Calculated properties

Formula & Symmetry & observed & Functional & Average volume per atom [Å³ per atom] \\
\hline
TaNbAsP & Imm2, #44 & - & DFT-PBEsol & 16 \\
Ge$_3$N$_4$ & I$\bar{4}$3d, #220 & - & DFT-PBE & 12 \\
Pt$_3$Pd$_2$ & C2/m, #12 & - & PET-OMat-S (machine-learned potential) & 15 \\
In$_2$GaAlP$_4$ & P3m1, #156 & - & DFT-r2SCAN & 23 \\
Hg$_2$PBr & R3m, #160 & - & PET-OMat-S (machine-learned potential) & 32 \\
Ge$_3$As$_4$ & P$\bar{4}$3m, #215 & - & DFT-r2SCAN & 23 \\
Cs$_2$SnGeBrCl$_5$ & Pmmm, #47 & - & PET-OMat-S (machine-learned potential) & 34 \\
Pt$_2$Ga$_3$ & P$\bar{3}$m1, #164 & volume 15.95 Å³/atom (diffraction) & DFT-PBEsol & 16 \\